When SnO2 (P42/mnm) is measured, the band gap is 3.5 eV (rutile). Within DFT-HSE06, rutile SnO<sub>2</sub> [P4<sub>2</sub>/mnm] is found to have a theoretical minimum vertical band gap of 2.927 eV and a ΔE relative to Cc of -380.4 meV atom⁻¹. Within optB88-vdW, monoclinic NiCu<sub>2</sub> [C2/m] is found to have a density of states N(E) averaged over approximately E<sub>F</sub> ± 0.2 eV of 0.756 states/eV per atom. tetragonal Ti<sub>4</sub>WCo<sub>3</sub> [P4/mmm] was studied in DFT-r2SCAN, where its atomic volume equals 13.7 Å³/atom. Within PBE0, monoclinic Sr<sub>3</sub>Mg<sub>2</sub>CoO<sub>6</sub> [C2] is found to have a theoretical band-gap energy of 3.77 eV. trigonal PtAuNi<sub>2</sub>Si<sub>2</sub> [P3m1] was studied in PET-OMat-S (machine-learned potential), where its Voigt–Reuss–Hill shear modulus equals 42.67 GPa, its Young's modulus E in the Hill approximation equals 116.1 GPa, its C<sub>11</sub> equals 230.3 GPa, its C<sub>12</sub> equals 125.8 GPa, its C<sub>13</sub> equals 107.0 GPa and its C<sub>33</sub> equals 148.8 GPa. Within HISS, LaAu2Ge2 [I4/mmm] is found to have a density of states N(E) averaged over approximately E<sub>F</sub> ± 0.2 eV of 0.197 states/eV per atom. rhombohedral Hg<sub>7</sub>Se<sub>2</sub>Te<sub>5</sub> [R3m] was studied in N12, where its theoretical band-gap energy equals 0.00 eV. orthorhombic Sc<sub>2</sub>TaAsO<sub>8</sub> [Cmmm] was studied in DFT-r2SCAN, where its theoretical band-gap energy equals 1.85 eV. Within r2SCAN+D3(BJ), rhombohedral ZnIn<sub>2</sub>S<sub>4</sub> [R3m] (biaxial ε<sub>∥</sub> = +0.5%, (0001) plane) is found to have an E<sub>strained</sub> − E<sub>unstrained</sub> of 0.467 meV atom⁻¹ and an avg. in-plane stress (+ = tension) of 0.657 GPa. Within DFT-r2SCAN, monoclinic ordered ZrTa<sub>0.5</sub>Nb<sub>0.5</sub>O<sub>4</sub>F [P2] (biaxial ε<sub>∥</sub> = +2.25%, (001) plane) is found to have a theoretical minimum vertical band gap of 3.674 eV. Within DFT-PBEsol, In3Ga2B2Bi7 [R3m] is found to have a min. optical phonon freq. at Γ (imag. as negative) of 16.00 cm^-1. Within PBE0-1/3, Al3BN2P2 [P-4m2] is found to have a theoretical minimum vertical band gap of 2.513 eV. Within Stillinger-Weber (force field), orthorhombic ordered Zn<sub>0.5</sub>Cd<sub>0.25</sub>Hg<sub>0.25</sub>S<sub>0.75</sub>Se<sub>0.25</sub> [Amm2] is found to have an atomic volume of 23.1 Å³/atom. rhombohedral KMg<sub>2</sub>Cd<sub>2</sub>P<sub>3</sub> [R-3m] was studied in DFT-PBEsol, where its C<sub>13</sub> equals 16.33 GPa, its C<sub>33</sub> equals 60.95 GPa, its C<sub>44</sub> equals 23.08 GPa, its Hill-averaged Poisson ratio equals 0.233, its aggregate compressional wave velocity V<sub>P</sub> equals 4.741 km/s and its isotropic aggregate V<sub>S</sub> equals 2.799 km/s. Within DFT-HSE06, cubic V<sub>6</sub>GaSb [Pm-3] is found to have an atomic volume of 14.0 Å³/atom. tetragonal SnNI [P4/nmm] was studied in optB88-vdW, where its density of states N(E) averaged over approximately E<sub>F</sub> ± 0.2 eV equals 0.723 states/eV per atom. Within DFT-r2SCAN, HgCdSTe [P3m1] is found to have a density of 6.474 g/cm^3, a nearest-neighbor distance averaged over all atoms of 2.636 angstrom, a unit cell dimension a of 4.400 angstrom, a c lattice constant of 7.232 angstrom and an average Hg-site bond length (4 nearest neighbors) of 2.732 angstrom. Within DFT-r2SCAN, tetragonal B<sub>7</sub>NP<sub>6</sub> [I-4m2] is found to have a unit cell dimension a of 3.132 angstrom, a c lattice constant of 30.86 angstrom, a density of 3.021 g/cm^3 and a nearest-neighbor distance averaged over all atoms of 1.906 angstrom. Within PET-OMat-S (machine-learned potential), monoclinic HfNb<sub>4</sub> [C2/m] (remark: without LO-TO splitting) is found to have a highest phonon wavenumber at q = 0 (without LO–TO splitting) of 167 cm^-1. triclinic Mg<sub>3</sub>Hf<sub>4</sub>Zr<sub>2</sub> [P-1] (3 GPa) was studied in DFT-HSE06, where its atomic volume equals 22.3 Å³/atom. trigonal ZnCd<sub>2</sub>S<sub>3</sub> [P-3m1] was studied in DFT-r2SCAN, where its atomic volume equals 18.9 Å³/atom. Within DFT-HSE06, Ga2AlBSb4 [P-42m] is found to have a formation energy of -0.01 eV per atom. HgBe4S5 [I-4m2] (-3% uniaxial strain along [110]) was studied in DFT-PBEsol, where its atomic volume equals 15.8 Å³/atom. BaGaH5 [P21] was studied in rVV10 (remark: doubtful: it includes the strain energy of another functional's geometry), where its formation energy equals -0.31 eV per atom. tetragonal AlMoPt<sub>6</sub> [P4/mmm] was studied in HSE12, where its theoretical band-gap energy equals 0.00 eV. TaNbAsP [Pmm2] was studied in SCAN (remark: doubtful: it includes the strain energy of another functional's geometry), where its formation energy equals -0.82 eV per atom. La4SeS3Po2 [Cm] was studied in DFT-r2SCAN, where its static ε<sub>r</sub> equals 16.0. Cs3RbI4 [Cmmm] (on the lattice of Cs3RbBr4) was studied in DFT-r2SCAN, where its ε<sub>∞</sub> (isotropic average) equals 2.961 and its mean long-wavelength refractive index equals 1.721. In the lab, RuAl2 (Fddd) shows a Debye temperature of 520 K (orthorhombic TiSi2 type, ceramic, from elastic constants, ultrasonic pulse echo). RuAl2 [Fddd] was studied in DFT (LDA), where its Voigt–Reuss–Hill shear modulus equals 114.8 GPa, its Young's modulus E in the Hill approximation equals 286.4 GPa, its Hill-averaged Poisson ratio equals 0.247, its aggregate compressional wave velocity V<sub>P</sub> equals 7.306 km/s, its isotropic aggregate V<sub>S</sub> equals 4.233 km/s and its Θ<sub>D</sub> (elastic) equals 589.0 K. Within DFT-PBEsol, α-ZrSi [Pnma] is found to have a B<sub>0</sub> of 152 GPa. Sc5AgS8 [F-43m] was studied in PET-MAD-S 1.6 (machine-learned potential), where its Voigt–Reuss–Hill shear modulus equals 22.01 GPa, its Young's modulus E in the Hill approximation equals 59.96 GPa, its C<sub>11</sub> equals 91.30 GPa, its C<sub>12</sub> equals 62.93 GPa, its C<sub>44</sub> equals 29.56 GPa and its Hill-averaged Poisson ratio equals 0.362. Within r2SCAN+D3(BJ), monoclinic K<sub>2</sub>AcLaS<sub>4</sub> [P2/m] is found to have a min. optical phonon freq. at Γ (imag. as negative) of 60.02 cm^-1, an ε<sub>∞</sub> (isotropic average) of 4.257 and a mean long-wavelength refractive index of 2.063.